DFT results

Q: What does LDA give for LaLiSTe (space group R-3m)?
A: The volume is 26.0 Å³/atom.

Q: What does SG4 give for CLaTi (space group Pmmn, orthorhombic)?
A: The volume is 20.0 Å³/atom.

Q: What does PBEsol give for MoV₅ (space group Cmmm, orthorhombic)?
A: The volume is 13.3 Å³/atom.

Task: estimate the PBEsol result for Cs2MgCdBr6 (space group Fm-3m).
Answer: volume 31.7 Å³/atom

Task: estimate the r2SCAN+D3(BJ)-ATM result for YLaO3 (space group R32).
Answer: volume 15.9 Å³/atom

Q: What does r2SCAN give for Al₂HfRh₆Sc₃ (space group Immm, orthorhombic)?
A: The volume is 15.5 Å³/atom.

Task: estimate the SOGGA11-X result for LiP₃Si₂ (space group Imm2, orthorhombic).
Answer: volume 18.9 Å³/atom

As measured, unstrained GaSe (P63/mmc) has a volume of 24.24 Å³/atom (diffraction).
Q: What does rVV10 give for β-GaSe (space group P6₃/mmc, hexagonal) ([11̄00] axis strained uniaxially by +0.75%)?
A: The volume is 25.9 Å³/atom.

Task: estimate the HISS result for D019 InNi₃ (biaxially strained by +1.5% in the (112̄0) plane) (remark: doubtful: the cell isn't fully relaxed).
Answer: volume 14.0 Å³/atom

Task: estimate the PET-MAD-S 1.6 (machine-learned potential) result for Cs₃MoNaO₈W (space group P3m1, trigonal) (biaxially strained by -1% in the (0001) plane).
Answer: volume 20.2 Å³/atom

Q: What does SevenNet-l3i5 (machine-learned potential) give for Hf₂N₆TaTi₃ (space group R32, rhombohedral)?
A: The volume is 10.5 Å³/atom.

Q: What does BEEF-vdW give for LaYPdZn (space group Amm2)?
A: The volume is 25.4 Å³/atom.

Q: What does r2SCAN+D4+SOC give for CaO₄Rb₂Th (space group P2/m, monoclinic) (biaxially strained by +2.4% in the (010) plane)?
A: The volume is 19.0 Å³/atom.

When GeS2 (I-42d) is measured, the volume is 22.88 Å³/atom (diffraction).
Q: What does PBEsol give for GeS2 (space group Pna21)?
A: The volume is 23.1 Å³/atom.

Task: estimate the r2SCAN result for Ag₃AuZn₄Zr₄ (space group Imm2, orthorhombic).
Answer: volume 17.7 Å³/atom

Q: What does r2SCAN+SOC give for Be₃Cd₃Se₄Te₂ (space group P3m1, trigonal)?
A: The volume is 24.7 Å³/atom.

Task: estimate the PBEsol result for SrSiF6 (space group R-3) (remark: doubtful: it relaxed to a cell whose proportions differ from the given one's by over 8%).
Answer: volume 16.0 Å³/atom

In experiments on MgP2Si (I-42d), the volume is 20.65 Å³/atom (diffraction).
Task: estimate the WC result for chalcopyrite MgP₂Si (space group I4̄2d, tetragonal).
Answer: volume 20.7 Å³/atom

Q: What does PBEsol give for CsRbK4Te2H2 (space group I4/mmm)?
A: The volume is 32.3 Å³/atom.

Task: estimate the r2SCAN result for Cu2ZnSiSe4 (space group I-42m).
Answer: volume 21.1 Å³/atom

Task: estimate the WC result for Al4PAs3 (space group R3m).
Answer: volume 22.3 Å³/atom

Task: estimate the PBEsol result for Pb₄S₂SeTe (space group I4̄m2, tetragonal) (at 1.5 GPa).
Answer: volume 27.7 Å³/atom

Task: estimate the PBEsol result for C₄Ge₃Si (space group Pm, monoclinic).
Answer: volume 12.0 Å³/atom

In experiments on Ba2Ge (Pnma), the volume is 38.42 Å³/atom (diffraction).
Task: estimate the HSE06 result for Ba₂Ge (space group Fm3̄m, cubic).
Answer: volume 43.1 Å³/atom